First-principles data

In the lab, Pd3Fe (Pm-3m) shows a C11 of 206 GPa (L12 ordered (Cu3Au type), 80 K) and a C44 of 90 GPa (L12 ordered (Cu3Au type), 80 K).
Q: What does EAM (force field) give for L12 Pd3Fe (space group Pm-3m)?
A: The arithmetic mean of the Voigt and Reuss shear moduli is 58.63 GPa, the Hill Young's modulus E_H is 160.0 GPa, the elastic constant C11 is 242.1 GPa, the elastic constant C12 is 174.0 GPa, the elastic constant C44 is 84.29 GPa and the Poisson's ratio (Voigt–Reuss–Hill average) is 0.364.

Task: estimate the PET-MAD-S 1.6 (machine-learned potential) result for Ta2Br (space group C2/m).
Answer: arithmetic mean of the Voigt and Reuss shear moduli 61.78 GPa, Hill Young's modulus E_H 160.8 GPa, Poisson's ratio (Voigt–Reuss–Hill average) 0.302, v_L (polycrystal) 4.083 km s⁻¹, polycrystalline transverse sound velocity 2.176 km s⁻¹ and θ_D from the mean sound velocity 272.5 K

Q: What does SevenNet-l3i5 (machine-learned potential) give for Sr2RuTaO6 (space group P4/mmm)?
A: The arithmetic mean of the Voigt and Reuss shear moduli is 69.72 GPa, the Hill Young's modulus E_H is 184.3 GPa, the elastic constant C11 is 314.9 GPa, the elastic constant C12 is 115.6 GPa, the elastic constant C13 is 105.3 GPa and the elastic constant C33 is 271.2 GPa.

Task: estimate the PET-MAD-S 1.6 (machine-learned potential) result for WMoO6 (space group P4/mmm).
Answer: arithmetic mean of the Voigt and Reuss shear moduli 116.2 GPa, Hill Young's modulus E_H 296.3 GPa, elastic constant C11 567.4 GPa, elastic constant C12 45.90 GPa, elastic constant C13 45.61 GPa and elastic constant C33 564.0 GPa

Q: What does SevenNet-l3i5 (machine-learned potential) give for YSc2N3 (space group Immm)?
A: The arithmetic mean of the Voigt and Reuss shear moduli is 120.6 GPa, the Hill Young's modulus E_H is 295.7 GPa, the Poisson's ratio (Voigt–Reuss–Hill average) is 0.226, the v_L (polycrystal) is 8.409 km s⁻¹, the polycrystalline transverse sound velocity is 5.006 km s⁻¹ and the θ_D from the mean sound velocity is 707.2 K.

Task: estimate the DFT (r2SCAN) result for rhombohedral KNbO3 (space group R3m).
Answer: arithmetic mean of the Voigt and Reuss shear moduli 43.20 GPa, Hill Young's modulus E_H 116.2 GPa, Poisson's ratio (Voigt–Reuss–Hill average) 0.345, v_L (polycrystal) 6.299 km s⁻¹, polycrystalline transverse sound velocity 3.067 km s⁻¹ and θ_D from the mean sound velocity 436.1 K

Task: estimate the PET-OMat-S (machine-learned potential) result for Ta6CN2 (space group C2/m).
Answer: arithmetic mean of the Voigt and Reuss shear moduli 103.0 GPa, Hill Young's modulus E_H 272.1 GPa, Poisson's ratio (Voigt–Reuss–Hill average) 0.320, v_L (polycrystal) 5.062 km s⁻¹, polycrystalline transverse sound velocity 2.603 km s⁻¹ and θ_D from the mean sound velocity 363.1 K

Q: What does PET-OMat-S (machine-learned potential) give for BaFe2TiO6 (space group R3)?
A: The arithmetic mean of the Voigt and Reuss shear moduli is 55.90 GPa, the Hill Young's modulus E_H is 147.4 GPa, the elastic constant C11 is 254.5 GPa, the elastic constant C12 is 100.0 GPa, the elastic constant C13 is 73.74 GPa and the elastic constant C33 is 222.0 GPa.

Task: estimate the MACE-MPA-0 (machine-learned potential) result for Mg2Zn3O5 (space group R3m).
Answer: arithmetic mean of the Voigt and Reuss shear moduli 44.57 GPa, Hill Young's modulus E_H 119.5 GPa, elastic constant C11 193.6 GPa, elastic constant C12 107.5 GPa, elastic constant C13 80.06 GPa and elastic constant C33 205.5 GPa

Task: estimate the PET-OMat-S (machine-learned potential) result for Mo3Cr3Ge2 (space group R32).
Answer: arithmetic mean of the Voigt and Reuss shear moduli 105.3 GPa, Hill Young's modulus E_H 275.3 GPa, elastic constant C11 372.2 GPa, elastic constant C12 169.8 GPa, elastic constant C13 169.1 GPa and elastic constant C33 378.8 GPa

When SnS (Pnma) is measured, the shear modulus is 23.1 GPa (at room temperature, from the speeds of sound, on a sintered polycrystal), the Young's modulus is 39.6 GPa (ultrasonic pulse echo) and the Poisson's ratio is 0.251 (polycrystal, 97% dense, ultrasonic longitudinal and transverse speeds).
Task: estimate the DFT (LDA) result for rock-salt SnS (space group Fm-3m).
Answer: arithmetic mean of the Voigt and Reuss shear moduli 36.26 GPa, Hill Young's modulus E_H 91.82 GPa, elastic constant C11 168.7 GPa, elastic constant C12 13.80 GPa, elastic constant C44 20.61 GPa and Poisson's ratio (Voigt–Reuss–Hill average) 0.266

Q: What does Stillinger-Weber (force field) give for Cd2HgSe3 (space group Imm2)?
A: The arithmetic mean of the Voigt and Reuss shear moduli is 26.63 GPa, the Hill Young's modulus E_H is 68.41 GPa, the Poisson's ratio (Voigt–Reuss–Hill average) is 0.284, the v_L (polycrystal) is 3.663 km s⁻¹, the polycrystalline transverse sound velocity is 2.011 km s⁻¹ and the θ_D from the mean sound velocity is 220.2 K.

Q: What does PET-OMat-S (machine-learned potential) give for Li2NiSiO4 (space group Fmm2) (remark: doubtful)?
A: The arithmetic mean of the Voigt and Reuss shear moduli is 48.08 GPa, the Hill Young's modulus E_H is 124.0 GPa, the highest zone-center phonon frequency of the computed cell is 893.3 1/cm, the Poisson's ratio (Voigt–Reuss–Hill average) is 0.289, the v_L (polycrystal) is 7.014 km s⁻¹ and the polycrystalline transverse sound velocity is 3.818 km s⁻¹.

Q: What does SevenNet-l3i5 (machine-learned potential) give for MnHfO3 (space group R3c)?
A: The arithmetic mean of the Voigt and Reuss shear moduli is 69.55 GPa, the Hill Young's modulus E_H is 183.4 GPa, the elastic constant C11 is 275.3 GPa, the elastic constant C12 is 137.7 GPa, the elastic constant C13 is 121.2 GPa and the elastic constant C33 is 220.1 GPa.

Task: estimate the DFT (PBEsol) result for MgCoF4 (space group Cmmm).
Answer: arithmetic mean of the Voigt and Reuss shear moduli 42.81 GPa, Hill Young's modulus E_H 113.6 GPa, maximum local spin moment 2.684 Bohr magnetons, Poisson's ratio (Voigt–Reuss–Hill average) 0.327, v_L (polycrystal) 6.497 km s⁻¹ and polycrystalline transverse sound velocity 3.296 km s⁻¹

Task: estimate the MACE-MPA-0 (machine-learned potential) result for SnSi4C5 (space group P3m1).
Answer: arithmetic mean of the Voigt and Reuss shear moduli 127.7 GPa, Hill Young's modulus E_H 313.5 GPa, elastic constant C11 379.9 GPa, elastic constant C12 103.0 GPa, elastic constant C13 79.19 GPa and elastic constant C33 448.6 GPa

Task: estimate the PET-MAD-S 1.6 (machine-learned potential) result for YSc2In3N6 (space group P3m1).
Answer: arithmetic mean of the Voigt and Reuss shear moduli 110.0 GPa, Hill Young's modulus E_H 274.4 GPa, elastic constant C11 353.8 GPa, elastic constant C12 104.6 GPa, elastic constant C13 88.26 GPa and elastic constant C33 358.1 GPa

Task: estimate the MACE-MPA-0+D3(BJ) (machine-learned potential) result for La5YO9 (space group P3m1).
Answer: arithmetic mean of the Voigt and Reuss shear moduli 33.98 GPa, Hill Young's modulus E_H 92.86 GPa, elastic constant C11 192.2 GPa, elastic constant C12 125.6 GPa, elastic constant C13 81.97 GPa and elastic constant C33 127.0 GPa

Q: What does PET-OMAD-S+D3(BJ) (machine-learned potential) give for KLiS (space group P63/mmc)?
A: The arithmetic mean of the Voigt and Reuss shear moduli is 24.13 GPa, the Hill Young's modulus E_H is 58.11 GPa, the elastic constant C11 is 75.32 GPa, the elastic constant C12 is 21.92 GPa, the elastic constant C13 is 16.88 GPa and the elastic constant C33 is 43.88 GPa.

Q: What does DFT (PBEsol) give for SnSiO4 (space group Cmmm)?
A: The arithmetic mean of the Voigt and Reuss shear moduli is 128.8 GPa and the Hill Young's modulus E_H is 328.0 GPa.

Q: What does MACE-MPA-0 (machine-learned potential) give for LiCdH2 (space group P4/mmm)?
A: The arithmetic mean of the Voigt and Reuss shear moduli is 14.24 GPa, the Hill Young's modulus E_H is 37.68 GPa, the elastic constant C11 is 71.31 GPa, the elastic constant C12 is 44.55 GPa, the elastic constant C13 is 8.66 GPa and the elastic constant C33 is 62.47 GPa.

Q: What does DFT (PBE) give for LaGaBi2O6 (space group R3)?
A: The arithmetic mean of the Voigt and Reuss shear moduli is 34.07 GPa, the Hill Young's modulus E_H is 90.93 GPa, the elastic constant C11 is 181.3 GPa, the elastic constant C12 is 113.5 GPa and the elastic constant C13 is 62.41 GPa.

Q: What does MACE-MPA-0+D3(BJ) (machine-learned potential) give for Sn5S8Se2 (space group P3m1)?
A: The arithmetic mean of the Voigt and Reuss shear moduli is 23.07 GPa, the Hill Young's modulus E_H is 57.57 GPa, the elastic constant C11 is 127.9 GPa, the elastic constant C12 is 43.45 GPa, the elastic constant C13 is 10.15 GPa and the elastic constant C33 is 36.07 GPa.

Task: estimate the PET-OMat-S (machine-learned potential) result for MnCoPtNi5 (space group Pmmm).
Answer: arithmetic mean of the Voigt and Reuss shear moduli 84.22 GPa and Hill Young's modulus E_H 218.6 GPa